PBEsol+SOC run on monoclinic Ag2Te2Se (C2/m, monoclinic), shear strain of +2.4% between the [100] and [010] directions finished: density of states within about 0.2 eV of the Fermi level = 0.524 states/eV per atom
TPSS run on orthorhombic Zr2CuB2 (Cmmm, orthorhombic) finished: density of states within about 0.2 eV of the Fermi level = 0.503 states/eV per atom
HSE06 run on tetragonal Pb3BeN2O (P4/mmm, tetragonal) finished: density of states within about 0.2 eV of the Fermi level = 0.175 states/eV per atom
PBEsol run on V2Co3Ni (Cmmm), at 10 GPa finished: density of states within about 0.2 eV of the Fermi level = 1.116 states/eV per atom
r2SCAN+rVV10 run on orthorhombic NiAu5 (Cmmm, orthorhombic) finished: density of states within about 0.2 eV of the Fermi level = 0.418 states/eV per atom
r2SCAN+rVV10 run on rhombohedral TiCoGe2Si2 (R3m, rhombohedral) finished: density of states within about 0.2 eV of the Fermi level = 0.316 states/eV per atom
PBEsol run on HfSnO (P3m1) finished: density of states within about 0.2 eV of the Fermi level = 0.296 states/eV per atom, mean Fermi velocity = 6.922 10⁵ m/s
LDA run on trigonal MgYPt2Si2 (P-3m1, trigonal) finished: density of states within about 0.2 eV of the Fermi level = 0.411 states/eV per atom
LDA run on rhombohedral Ti2SnN (R-3m, rhombohedral), in the Ti2GeN lattice finished: density of states within about 0.2 eV of the Fermi level = 0.728 states/eV per atom, mean Fermi velocity = 3.711 10⁵ m/s
LDA run on In3AlP3N (Pmm2) finished: density of states within about 0.2 eV of the Fermi level = 0.037 states/eV per atom
PBEsol run on PdNi2Zn (P4/mmm) finished: density of states within about 0.2 eV of the Fermi level = 0.959 states/eV per atom, spin polarisation near the Fermi level = -45.29 %, shear modulus (Hill average) = 67.86 GPa, Young's modulus (Hill average) = 182.0 GPa, elastic constant C11 = 237.9 GPa, elastic constant C12 = 178.5 GPa
LDA run on cubic Sc3Pb (Pm-3m, cubic) finished: density of states within about 0.2 eV of the Fermi level = 2.053 states/eV per atom, mean Fermi velocity = 1.743 10⁵ m/s
r2SCAN+SOC run on tetragonal Ti5In (P4/mmm, tetragonal) finished: density of states within about 0.2 eV of the Fermi level = 1.143 states/eV per atom
BLYP run on tetragonal Fe2Co3Pt (P4mm, tetragonal) finished: density of states within about 0.2 eV of the Fermi level = 1.120 states/eV per atom, spin polarisation near the Fermi level = -73.85 %, largest spin moment on one atom = 2.733 μB
WC run on hexagonal TiBiS2 (P-6m2, hexagonal), shear strain of +1.8% between the [11-20] and [0001] directions finished: density of states within about 0.2 eV of the Fermi level = 0.762 states/eV per atom, spin polarisation near the Fermi level = -2.31 %, largest spin moment on one atom = 0.123 μB
LDA (VWN) run on hexagonal BaTiAs2 (P63/mmc, hexagonal), under biaxial strain of +3.6% in the (0001) plane (remark: doubtful) finished: density of states within about 0.2 eV of the Fermi level = 0.374 states/eV per atom
HSE06 run on orthorhombic WMoIrPt (Pmmm, orthorhombic) finished: density of states within about 0.2 eV of the Fermi level = 0.409 states/eV per atom, mean Fermi velocity = 6.288 10⁵ m/s
rMS-RPBEl run on tetragonal CoNiSi2 (P4mm, tetragonal) finished: density of states within about 0.2 eV of the Fermi level = 0.498 states/eV per atom, mean Fermi velocity = 3.245 10⁵ m/s
r2SCAN+rVV10 run on L12 TiPt3 (Pm-3m, cubic) (remark: doubtful) finished: density of states within about 0.2 eV of the Fermi level = 0.380 states/eV per atom
HSE06 run on tetragonal NiMgZn5 (P4/mmm, tetragonal) finished: density of states within about 0.2 eV of the Fermi level = 0.263 states/eV per atom
PBEsol+SOC run on orthorhombic WAu5 (Cmmm, orthorhombic) finished: density of states within about 0.2 eV of the Fermi level = 0.848 states/eV per atom
LDA run on hexagonal ScTiSnN (P-6m2, hexagonal) finished: density of states within about 0.2 eV of the Fermi level = 0.512 states/eV per atom
r2SCAN run on cubic Co4N (Pm-3m, cubic), +2.4% (001) biaxial strain, out-of-plane dimension fixed finished: density of states within about 0.2 eV of the Fermi level = 0.967 states/eV per atom, spin polarisation near the Fermi level = -81.17 %, largest spin moment on one atom = 2.116 μB, energy relative to the unstrained cell = 18.43 meV/atom, mean in-plane stress, positive in tension = 11.38 GPa [measured: Co4N (Pm-3m): ordered moment 1.48 μB (film, for Co, 300 K, XMCD)]
TASK run on tetragonal ZrTiPd (I4mm, tetragonal) finished: density of states within about 0.2 eV of the Fermi level = 0.754 states/eV per atom, mean Fermi velocity = 3.605 10⁵ m/s
HSE06 run on tetragonal LaGe2Al2 (I4/mmm, tetragonal) finished: density of states within about 0.2 eV of the Fermi level = 0.330 states/eV per atom
r2SCAN run on monoclinic Pt3IrSi2 (Cm, monoclinic) finished: density of states within about 0.2 eV of the Fermi level = 0.179 states/eV per atom, Drude plasma energy (mean over directions) = 5.919 eV, resistivity times mean free path, ρλ (mean over directions) = 16.52 10⁻¹⁶ Ω m²
PBEsol run on cubic ZrRuRhGa (F-43m, cubic), shear strain of +3.38% between the [110] and [001] directions finished: density of states within about 0.2 eV of the Fermi level = 0.099 states/eV per atom, energy relative to the unstrained cell = 5.155 meV/atom, shear stress = 3.250 GPa
r2SCAN run on LiTi2As3 (P-4m2) finished: density of states within about 0.2 eV of the Fermi level = 0.375 states/eV per atom
r2SCAN run on tetragonal WFe3Si2 (P4/mmm, tetragonal) finished: density of states within about 0.2 eV of the Fermi level = 0.413 states/eV per atom
LDA run on trigonal Ti5WC3 (P3m1, trigonal) (remark: doubtful) finished: density of states within about 0.2 eV of the Fermi level = 0.836 states/eV per atom
TM run on cubic La4O (Pm-3m, cubic), under biaxial strain of -1.6% in the (110) plane finished: density of states within about 0.2 eV of the Fermi level = 1.071 states/eV per atom, energy relative to the unstrained cell = 5.439 meV/atom, mean in-plane stress, positive in tension = -1.814 GPa
HSE12s run on EuGe2 (I4/mmm) finished: density of states within about 0.2 eV of the Fermi level = 0.428 states/eV per atom, spin polarisation near the Fermi level = -4.86 %, largest spin moment on one atom = 6.965 μB